Calculated properties

| Formula | Space group | System | Method | Result | expt. |
|---|---|---|---|---|---|
| MgAl3GeN5 | Pmn21 | (130) surface | r2SCAN meta-GGA | γ$_{surf}$ 2.15 J/m2 | - |
| 6H-SiC | - | - | HSE06 hybrid DFT | static ε$_{r}$ 9.7 | static permittivity 9.7 (6H, 298 K) |
| orthorhombic CaCu$_{2}$O$_{3}$ | Cmmm | - | r2SCAN+U | largest atomic magnetic moment 0.59 Bohr magnetons; saturation magnetization 0.00 T; FM stabilisation energy against the most favourable competing order -167.1 meV per magnetic atom | CaCu2O3 (Pmmn): ordered moment 0.2 μB (for Cu) |
| SrPb3Mn4S4Br8 | Pm | - | r2SCAN+U+rVV10 | total magnetic moment per atom 0.00 μ_B/atom | - |
| triclinic (C$_{2}$H$_{6}$)(CH$_{4}$)(HCl)$_{2}$(PBrF$_{2}$) | P$\bar{1}$ | - | r2SCAN+rVV10 | shear modulus 2 GPa; Young's modulus E 6 GPa | - |
| cubic V$_{2}$MoRu | Fm$\bar{3}$m | spin-orbit: if heavy | r2SCAN meta-GGA | electrical resistivity due to phonon scattering at 300 K in the direction of highest conductivity (r²SCAN plus any spin-orbit coupling correction) 15.26 μΩ·cm; maximum-to-minimum directional resistivity ratio from r2SCAN with any spin-orbit coupling correction 1.00; phonon-limited resistivity at 77 K from the Ziman formula (r2SCAN, including any spin-orbit correction) 1.45 μΩ·cm; phonon-limited TCR at 300 K (r2SCAN, including any SOC correction) 0.393 % per K; Drude momentum relaxation time of electrons at 300 K in r2SCAN, with any spin-orbit coupling correction included 20.0 fs; r2SCAN plasma energy including any spin-orbit correction 4.01 eV | - |
| orthorhombic TbVB$_{4}$ | Cmmm | - | r2SCAN meta-GGA | volume 10.1 Å³ per atom | - |
| Ir5Se8 | C2/m | - | r2SCAN+rVV10 | bulk modulus B$_{0}$ 93 GPa | - |
| orthorhombic MnCuAs | Pnma | - | r2SCAN meta-GGA | shear modulus 36 GPa; Young's modulus E 97 GPa | - |
| rhombohedral SrAgAl$_{4}$Si$_{2}$ | R$\bar{3}$m | - | r2SCAN meta-GGA | total magnetic moment per atom 0.00 μ_B/atom | - |
| orthorhombic RuTe$_{2}$ | - | carriers: electrons | full matrix elements in PBEsol, on HSE06's bands | μ$_{e}$ from full e–ph matrix elements 120 cm2/V·s | - |
| orthorhombic LuWB$_{4}$ | Cmmm | - | HSE06 hybrid DFT | volume 10.2 Å³ per atom | - |